According to DFT (PBE), sinoite (disilicon dinitride oxide) has a lattice constant a of 8.966 Å, a lattice constant b of 5.549 Å, a lattice constant c of 4.898 Å, a density of 2.731 g/cm³, a mean distance to the nearest neighbour of 1.677 Å and a shortest distance from Si to its first shell of neighbours of 1.639 Å. In experiments on Si2N2O (Cmc21), a = 8.843, b = 5.473, c = 4.835 Å (on the paper's own axes) and the density is 2.81 g/cm³ (orthorhombic, theoretical density).

At the DFT (PBE) level, alpha′-Ag3In [Pm-3m] (under biaxial strain of +1.6% in the (111) plane) shows a lattice constant a of 4.254 Å, a density of 9.462 g/cm³, a mean distance to the nearest neighbour of 2.973 Å, a shortest distance from Ag to its first shell of neighbours of 2.973 Å, a longest distance from Ag to its first shell of neighbours of 3.043 Å and a strain normal to the (111) plane of -1.956 %. When unstrained Ag3In (Pm-3m) is measured, a = 4.144 Å (diffraction).

At the DFT (PBE) level, Mg2Ti3FeC [Fd-3m] shows a lattice constant a of 11.85 Å.

According to DFT (PBEsol), MgCeRu2O6 [R32] (at a pressure of 2 GPa) has a lattice constant a of 5.485 Å, a lattice constant c of 12.48 Å, a density of 7.086 g/cm³, a mean distance to the nearest neighbour of 2.017 Å and a mean distance from the Mg site to its 3 nearest neighbours of 2.021 Å.